Calculated properties

According to DFT (PBE), trigonal GaAlN2 (P3m1) (-2.4% (0001) biaxial strain) (remark: without LO-TO splitting) has a highest-frequency Γ mode without LO–TO splitting of 705 cm-1.
At the MEAM (force field) level, PtNi5 (Cmmm) shows a volume per atom of 12 Å^3/atom.
At the PW91 level, a 2D sheet of SnSe (under an in-plane biaxial strain of -2%) shows an E_vac − E_VBM of 4.1 eV.
At the DFT (LDA) level, tetragonal RbSn2PCl6 (P4/mmm) (remark: doubtful: it includes the strain energy of another functional's geometry) shows a formation enthalpy of -0.7 eV per atom.
According to DFT (PBEsol), fluorite CdF2 (Fm-3m) has a formation enthalpy of -2.2 eV per atom. Experiment gives CdF2 (Fm-3m) a formation enthalpy of -700 kJ/mol (298 K, thermochemical tables).
At the PET-OMat-S (machine-learned potential) level, a 2D sheet of HfSSe shows an average in-plane Young's modulus of the sheet of 67.60 N/m.
According to DFT (PBEsol), MnFe2Pd3 (Pmmm) (on the lattice of MnFe2Ni3) has an electronic DOS in a window of about ±0.2 eV centered on the Fermi energy of 1.055 states/eV per atom, a spin polarization around the Fermi energy of 17.22 % and a maximum spin magnetic moment on a single atom of 2.325 μB.
At the DFT (LDA) level, orthorhombic CrMoN2 (Pmm2) (remark: doubtful: it includes the strain energy of another functional's geometry) shows a formation enthalpy of -0.8 eV per atom.
At the SCAN level, orthorhombic Ta2MoSi6 (C222) (remark: doubtful: it includes the strain energy of another functional's geometry) shows a formation enthalpy of -0.4 eV per atom.
According to DFT (PBEsol), monoclinic In2Ga3AlP6 (Cm) (-0.8% (100) biaxial strain) has a calculated band gap of 1.1 eV.
According to DFT (PBE), TiO2 (P3121) (+1% uniaxial strain along [0001], other dimensions held) has a mean distance to the closest neighbouring atom of 1.825 Å, a shortest O–neighbor distance in the first coordination shell of 1.825 Å and a longest O bond length in the first coordination shell of 1.825 Å.
According to DFT (LDA), Cr3Ge (Pm-3n) (-2% uniaxial strain along [110]) has an electronic DOS in a window of about ±0.2 eV centered on the Fermi energy of 0.733 states/eV per atom.
According to PET-OMat-S (machine-learned potential), L12 TiAl3 has a volume per atom of 16 Å^3/atom.
According to WC, L12 TiPt3 (Pm-3m) (+0.5% biaxial strain in the (110) plane) (remark: doubtful: the k-mesh, or the interpolation on it, may be too coarse) has an electronic DOS in a window of about ±0.2 eV centered on the Fermi energy of 0.363 states/eV per atom.
According to DFT (PBEsol), rhombohedral SnGe3Si12 (R3m) (+1.5% (0001) biaxial strain) has an E_strain of 5.248 meV per atom and a mean biaxial stress (tension positive) of 2.649 GPa.
According to PBE+U, orthorhombic NiSn2O5 (Cmcm) has a maximum spin magnetic moment on a single atom of 1.800 μB.
At the hybrid DFT (HSE06) level, Zr3HfO8 (C2/c) shows a calculated band gap of 5.8 eV.
According to MACE-MPA-0 (machine-learned potential), Co3PdGeSi3 (R3) (-3.6% uniaxial strain along [0001], other dimensions held) has an E_strain of 18.31 meV per atom and a uniaxial stress σ (positive in tension) of -14.57 GPa.
At the PET-OMat-S (machine-learned potential) level, hexagonal Zr2TaNbN4 (P-6m2) (-0.75% (11-20) biaxial strain) shows an E_strain of 2.326 meV per atom and a mean biaxial stress (tension positive) of -4.401 GPa.
According to PBE+U, rhombohedral Bi2FeAlO6 (R3) (+1% (0001) biaxial strain) (remark: not the ground state) has a net magnetic moment μ of 0.5 μB per atom.
At the DFT (PBE) level, tetragonal ZrTiO4 (P-4m2) (under 4 GPa pressure) shows a volume per atom of 11 Å^3/atom.
At the DFT (LDA) level, tetragonal MnFeCo6 (P4/mmm) shows a lattice parameter a of 3.391 Å, a c of 6.788 Å, a crystallographic density D_x of 9.881 g/cm^3, a mean distance to the closest neighbouring atom of 2.388 Å, a shortest Fe–neighbor distance in the first coordination shell of 2.398 Å and a longest Fe bond length in the first coordination shell of 2.413 Å.
According to revPBE, tetragonal BaTiO3 (P4mm) (-3% (100) biaxial strain) has a hole conductivity effective mass (directional harmonic mean) of 1.125 m₀.
According to DFT (PBE), orthorhombic BaCoSO (Cmcm) (+2% (100) biaxial strain) has a lattice parameter a of 3.925 Å, a length of lattice vector b of 12.95 Å, a c of 6.257 Å, a crystallographic density D_x of 5.104 g/cm^3, a mean distance to the closest neighbouring atom of 2.281 Å and a shortest Ba–neighbor distance in the first coordination shell of 2.945 Å. When BaCoSO (Cmcm) is measured, a = 3.988, b = 12.755, c = 6.107 Å (X-ray powder diffraction, on the paper's own axes).